Computed values

TaCuGa2(103) surface (I4/mmm)
functional: r2SCAN
workfunction: 4.25 eV

MnHf7O16 (P1)
functional: r2SCAN0
V/N: 11.2 Å³/atom

Cd3(AsO4)(BO3) (Pna21)
functional: r2SCAN
ΔH_f: -1.66 eV atom⁻¹

LaPt3Zn2 (P6/mmm)
functional: r2SCAN
V/N: 18.0 Å³/atom

Pd12AgBi3(114) surface (P4/mmm)
functional: r2SCAN
E_surf: 1.08 J m-2

Hf3ZnO (Cmcm)
functional: r2SCAN+rVV10
magnetic moment per atom: 0.00 μB/atom

Ba2O(SO4) (C2/m)
functional: r2SCAN
rigidity modulus: 14 GPa
Young's modulus: 37 GPa

Cu2HgIn2S5 (C222_1)
functional: r2SCAN
magnetic moment per atom: 0.00 μB/atom

sulvanite copper niobium sulfide (P-43m)
functional: r2SCAN+rVV10
V/N: 20.1 Å³/atom
lab value: volume 20.80 Å³/atom (294 K, diffraction)

Y8Ni8CuBi7 (F-43m)
functional: r2SCAN
rigidity modulus: 44 GPa
Young's modulus: 113 GPa

ordered Mg0.75Cd0.25S (P-43m)
functional: a fit to the RPA's screening (on r2SCAN's bands)
inverse screening length: 1.21 Å⁻¹

GdBrF2 (R-3m)
functional: HSE06
theoretical E_gap: 6.10 eV